Calculated properties

- L12 Fe3Pt, -1.2% (110) biaxial strain: MACE-MPA-0 (machine-learned potential) V/N 12.9 A^3/atom; vs measured: unstrained Fe3Pt (Pm-3m): volume 12.97 Å³/atom (diffraction)
- ordered Hf0.5Ti0.5S2 (P-3m1, trigonal), +2.4% (0001) biaxial strain: SCAN+rVV10 V/N 21.7 A^3/atom
- PtS4Se2Ti2 (P3m1, trigonal): r2SCAN+D3(BJ) mean density of states in a window of roughly ±0.2 eV centred on EF 0.136 states/eV per atom
- BaGeRhSi2 (I4mm, tetragonal): SCAN+rVV10 heat of formation -0.62 eV/atom
- rubidium sodium magnesium selenide RbNaMgSe2 (I-4m2, tetragonal): DFT (PBEsol) hole eff. mass (directional harmonic avg.) 1.106 m₀, polycrystalline shear modulus in the Voigt-Reuss-Hill approximation 8.63 GPa, Hill-averaged Young's modulus 22.67 GPa, elastic modulus C11 47.10 GPa, elastic modulus C12 11.00 GPa
- Ag2Al2STe3 (C2, monoclinic): DFT (PBEsol) calculated band gap Eg 1.10 eV
- ZrTaN (P4/nmm): mBEEF V/N 14.2 A^3/atom
- NiAs-type MgTe (P63/mmc): GW (G₀W₀@r2SCAN) calculated band gap Eg 1.90 eV; vs measured: MgTe (zincblende, F-43m): band gap 3.4 eV (direct, low temperature)
- tantalum germanide TaGe (Cmcm, orthorhombic): hybrid DFT (HSE06) (remark: doubtful: it includes the strain energy of another functional's geometry) heat of formation -0.11 eV/atom
- ClScSe (P63mc, hexagonal): r2SCAN+D3(BJ) cell length a 3.774 Å, cell length c 12.05 Å, D_calc 3.561 g cm⁻³, average distance from each atom to its closest neighbor 2.615 Å, avg. distance from Sc to its 6 NNs 2.625 Å
- rubidium aluminum hydride Rb3AlH6 (Fm-3m, cubic): PET-OMat-S (machine-learned potential) polycrystalline P-wave velocity 3.648 km s⁻¹, transverse wave speed cT in a polycrystalline solid 2.024 km s⁻¹, ΘD (elastic) 258.0 K
- RbKCaSnO4 (P2/m), +1.5% biaxial strain in the (001) plane: DFT (PBEsol) (remark: without LO-TO splitting) maximum zone-center phonon frequency (no LO-TO splitting) 502 1/cm